Q: What does r2SCAN give for TaLaSr2O6 in R-3?
A: The lattice parameter along the a axis is 6.066 angstrom, the lattice parameter c is 14.35 angstrom, the ρ_calc is 6.438 g/cm³ and the nearest-neighbor distance averaged over all atoms is 2.139 angstrom.

Task: estimate the r2SCAN result for YCuNiGe2 in I-4m2.
Answer: lattice parameter along the a axis 4.042 angstrom, lattice parameter c 9.954 angstrom, ρ_calc 7.279 g/cm³ and nearest-neighbor distance averaged over all atoms 2.522 angstrom

Task: estimate the r2SCAN result for Ir2LaP2 in I4/mmm (at 6 gigapascals).
Answer: lattice parameter along the a axis 3.900 angstrom, lattice parameter c 11.42 angstrom, ρ_calc 11.20 g/cm³, nearest-neighbor distance averaged over all atoms 2.512 angstrom and Ir-site bond length averaged over the 4 nearest neighbours 2.351 angstrom

Task: estimate the HSE06 result for MgNa2GeSe4 in I-4 (at 1 gigapascals).
Answer: lattice parameter along the a axis 6.789 angstrom, lattice parameter c 9.237 angstrom, ρ_calc 3.579 g/cm³, nearest-neighbor distance averaged over all atoms 2.517 angstrom and Ge-site bond length averaged over the 4 nearest neighbours 2.351 angstrom

Q: What does r2SCAN give for Sr2N2Cl in C2/c?
A: The lattice parameter along the a axis is 14.65 angstrom, the length of lattice vector b is 4.105 angstrom, the lattice parameter c is 6.781 angstrom, the ρ_calc is 3.979 g/cm³, the nearest-neighbor distance averaged over all atoms is 2.086 angstrom and the lattice parameter β (conventional cell) is 102.4 °.

Q: What does r2SCAN give for rocksalt tin monophosphide in Fm-3m?
A: The lattice parameter along the a axis is 5.551 angstrom, the ρ_calc is 5.813 g/cm³, the nearest-neighbor distance averaged over all atoms is 2.775 angstrom and the average distance from Sn to its 6 nearest neighbors is 2.775 angstrom.
In experiments on it, a = 5.536 Å (NaCl type, high-pressure phase quenched to ambient, powder X-ray diffraction) and the density is 5.86 g/cm³ (NaCl type, high-pressure phase quenched to ambient, powder X-ray diffraction).

Q: What does r2SCAN give for ScMn2Si2 in I4/mmm?
A: The lattice parameter along the a axis is 3.761 angstrom, the lattice parameter c is 10.39 angstrom, the ρ_calc is 4.768 g/cm³, the nearest-neighbor distance averaged over all atoms is 2.464 angstrom and the average distance from Mn to its 4 nearest neighbors is 2.359 angstrom.

Task: estimate the r2SCAN result for ordered Ga0.75Al0.25P0.25Sb0.75 in Cm (biaxial ε∥ = -1%, (010) plane).
Answer: lattice parameter along the a axis 13.85 angstrom, length of lattice vector b 4.251 angstrom, lattice parameter c 7.241 angstrom, ρ_calc 5.004 g/cm³, nearest-neighbor distance averaged over all atoms 2.498 angstrom and d_min(Ga–first shell) 2.359 angstrom

Task: estimate the r2SCAN result for rocksalt indium(II) selenide.
Answer: lattice parameter along the a axis 5.869 angstrom, ρ_calc 6.367 g/cm³, nearest-neighbor distance averaged over all atoms 2.935 angstrom and average distance from In to its 6 nearest neighbors 2.935 angstrom
In the lab, InSe (rhombohedral, R3m) shows a density of 5.53 g/cm³.

Task: estimate the r2SCAN result for CdY in R-3m.
Answer: lattice parameter along the a axis 5.283 angstrom, lattice parameter c 6.472 angstrom, ρ_calc 6.412 g/cm³, nearest-neighbor distance averaged over all atoms 3.235 angstrom and average distance from Y to its 8 nearest neighbors 3.235 angstrom

Task: estimate the r2SCAN result for AgPdTi4 in Cmmm.
Answer: lattice parameter along the a axis 4.151 angstrom, length of lattice vector b 11.49 angstrom, lattice parameter c 4.155 angstrom, ρ_calc 6.797 g/cm³ and nearest-neighbor distance averaged over all atoms 2.809 angstrom

Q: What does PBEsol give for Ga3NP2 in Imm2 (biaxial ε∥ = +1.6%, (001) plane)?
A: The lattice parameter along the a axis is 3.683 angstrom, the length of lattice vector b is 11.11 angstrom, the lattice parameter c is 5.000 angstrom, the ρ_calc is 4.630 g/cm³, the nearest-neighbor distance averaged over all atoms is 2.106 angstrom and the d_min(Ga–first shell) is 1.965 angstrom.

Q: What does r2SCAN give for Ca2O2Cl3 in C2/m (-1% uniaxial deformation along [100])?
A: The lattice parameter along the a axis is 12.28 angstrom, the length of lattice vector b is 4.051 angstrom, the ρ_calc is 2.395 g/cm³ and the nearest-neighbor distance averaged over all atoms is 2.238 angstrom.

Task: estimate the r2SCAN result for CuSrBaGe in R3m.
Answer: lattice parameter along the a axis 4.391 angstrom, lattice parameter c 25.57 angstrom, ρ_calc 4.214 g/cm³ and nearest-neighbor distance averaged over all atoms 2.900 angstrom

Task: estimate the HSE06 result for MgCaS2 in P4/mmm.
Answer: lattice parameter along the a axis 3.873 angstrom, lattice parameter c 5.476 angstrom, ρ_calc 2.597 g/cm³ and nearest-neighbor distance averaged over all atoms 2.738 angstrom

Task: estimate the HSE06 result for ScInS2 in R3m.
Answer: lattice parameter along the a axis 3.733 angstrom, lattice parameter c 22.62 angstrom, ρ_calc 4.085 g/cm³ and nearest-neighbor distance averaged over all atoms 2.722 angstrom

Q: What does r2SCAN give for ZrTaN in P4/nmm?
A: The lattice parameter along the a axis is 3.339 angstrom, the lattice parameter c is 7.779 angstrom, the ρ_calc is 10.96 g/cm³ and the nearest-neighbor distance averaged over all atoms is 2.149 angstrom.

Q: What does HSE06 give for tetragonal SrC2 in I4/mmm (-1.5% biaxial strain in the (001) plane)?
A: The lattice parameter along the a axis is 4.049 angstrom, the lattice parameter c is 6.813 angstrom, the ρ_calc is 3.319 g/cm³, the nearest-neighbor distance averaged over all atoms is 1.761 angstrom, the d_min(C–first shell) is 1.251 angstrom and the maximum first-shell C–neighbour separation r_max is 1.251 angstrom.
In the lab, unstrained SrC2 (I4/mmm) shows a density of 3.26 g/cm³ (X-ray density). In the lab, unstrained SrC2 (tetragonal, I4/mmm) shows a = 4.11, c = 6.68 Å.

Task: estimate the r2SCAN result for Sc2Y2CSb2 in I4/mmm.
Answer: lattice parameter along the a axis 4.492 angstrom, lattice parameter c 15.68 angstrom, ρ_calc 5.493 g/cm³ and nearest-neighbor distance averaged over all atoms 2.573 angstrom

Q: What does PBEsol give for Li2KAs in Pmmn?
A: The lattice parameter along the a axis is 4.430 angstrom, the length of lattice vector b is 6.583 angstrom, the lattice parameter c is 6.263 angstrom, the ρ_calc is 2.326 g/cm³ and the nearest-neighbor distance averaged over all atoms is 2.792 angstrom.
When Li2KAs (Pmmn) is measured, a = 4.458, b = 6.715, c = 6.27 Å (on the paper's own axes).

Task: estimate the HSE06+D3 result for gold monosulfide in C2/m (biaxial ε∥ = -0.75%, (100) plane).
Answer: lattice parameter along the a axis 8.484 angstrom, length of lattice vector b 3.474 angstrom, lattice parameter c 6.259 angstrom, ρ_calc 8.451 g/cm³, nearest-neighbor distance averaged over all atoms 2.306 angstrom and d_min(Au–first shell) 2.292 angstrom

Task: estimate the r2SCAN result for InPO4 in I41/amd.
Answer: lattice parameter along the a axis 6.683 angstrom, lattice parameter c 5.913 angstrom, ρ_calc 5.277 g/cm³ and nearest-neighbor distance averaged over all atoms 1.652 angstrom
As measured, InPO4 (orthorhombic, Cmcm) has a density of 4.9 g/cm³ (298 K).

Task: estimate the PBEsol result for AgPdO2 in Pmna.
Answer: lattice parameter along the a axis 5.403 angstrom, length of lattice vector b 4.468 angstrom, lattice parameter c 4.395 angstrom, ρ_calc 7.711 g/cm³ and nearest-neighbor distance averaged over all atoms 2.039 angstrom

Task: estimate the r2SCAN result for Cs2Rb2BeAsP in R3m (+2.25% biaxial strain in the (0001) plane).
Answer: lattice parameter along the a axis 6.078 angstrom, lattice parameter c 27.14 angstrom, ρ_calc 3.164 g/cm³, nearest-neighbor distance averaged over all atoms 2.942 angstrom, d_min(P–first shell) 1.985 angstrom and maximum first-shell P–neighbour separation r_max 1.985 angstrom

Task: estimate the HSE06 result for Pb2AlTaO6 in P4/mmm.
Answer: lattice parameter along the a axis 3.945 angstrom, lattice parameter c 7.831 angstrom, ρ_calc 9.788 g/cm³ and nearest-neighbor distance averaged over all atoms 2.085 angstrom

Task: estimate the r2SCAN result for AuLiH2 in R-3m (-1.5% uniaxial deformation along [0001]).
Answer: lattice parameter along the a axis 3.217 angstrom, lattice parameter c 14.09 angstrom, ρ_calc 8.126 g/cm³, nearest-neighbor distance averaged over all atoms 1.727 angstrom, d_min(H–first shell) 1.641 angstrom and maximum first-shell H–neighbour separation r_max 1.641 angstrom

Q: What does r2SCAN give for Ta2BaAs2O11 in R-3m (biaxial ε∥ = -1.2%, (11-20) plane)?
A: The lattice parameter along the a axis is 5.418 angstrom, the lattice parameter c is 28.61 angstrom, the ρ_calc is 5.598 g/cm³, the nearest-neighbor distance averaged over all atoms is 1.814 angstrom, the maximum first-shell O–neighbour separation r_max is 1.888 angstrom and the strain perpendicular to the (11-20) plane is 0.766 %.

Q: What does HSE06 give for CuInW2O8 in C2/c?
A: The lattice parameter along the a axis is 9.698 angstrom, the length of lattice vector b is 11.80 angstrom, the lattice parameter c is 4.966 angstrom, the ρ_calc is 7.880 g/cm³, the nearest-neighbor distance averaged over all atoms is 1.875 angstrom and the lattice parameter β (conventional cell) is 91.12 °.
As measured, CuInW2O8 (C2/c) has a = 9.658, b = 11.65, c = 4.986 Å (X-ray diffraction, on the paper's own axes).

Task: estimate the r2SCAN result for Al3CuNi4 in P4/mmm.
Answer: lattice parameter along the a axis 2.845 angstrom, lattice parameter c 11.37 angstrom, ρ_calc 6.844 g/cm³ and nearest-neighbor distance averaged over all atoms 2.454 angstrom

Q: What does HSE06 give for Cd5ZnMgTe7 in Cm (at 3 gigapascals)?
A: The lattice parameter along the a axis is 32.10 angstrom, the length of lattice vector b is 4.489 angstrom, the lattice parameter c is 6.343 angstrom, the ρ_calc is 5.726 g/cm³, the nearest-neighbor distance averaged over all atoms is 2.719 angstrom and the d_min(Cd–first shell) is 2.775 angstrom.

Q: What does r2SCAN give for Cu2GeSSe2 in Cmc2_1?
A: The lattice parameter along the a axis is 11.58 angstrom, the length of lattice vector b is 6.660 angstrom, the lattice parameter c is 6.349 angstrom, the ρ_calc is 5.287 g/cm³ and the nearest-neighbor distance averaged over all atoms is 2.300 angstrom.

Task: estimate the r2SCAN result for ordered In0.2Al0.8Sb0.2As0.8 in Imm2 (biaxial ε∥ = +1%, (001) plane).
Answer: lattice parameter along the a axis 4.186 angstrom, length of lattice vector b 4.186 angstrom, lattice parameter c 29.01 angstrom, ρ_calc 4.208 g/cm³, nearest-neighbor distance averaged over all atoms 2.519 angstrom and d_min(As–first shell) 2.483 angstrom